First-principles data

Co2VAl (Fm-3m) / the RPA on formation and cohesion (on r2SCAN's orbitals) (remark: from ferromagnetic hcp Co) / RPA formation energy -0.363 eV per atom
MgB₂O₄ (Pbcn) / r2SCAN+rVV10 / B0 80 GPa
spinel CdFe2O4 (Fd-3m) / r2SCAN+U / calculated energy band gap 2.40 eV; vs lab value: band gap = 2.3 eV (n-type electrode)
InF₃ (R3̄c) / DFT (r2SCAN) / mean atomic volume 14.8 Å3/atom; vs lab value: volume = 15.19 Å³/atom (diffraction)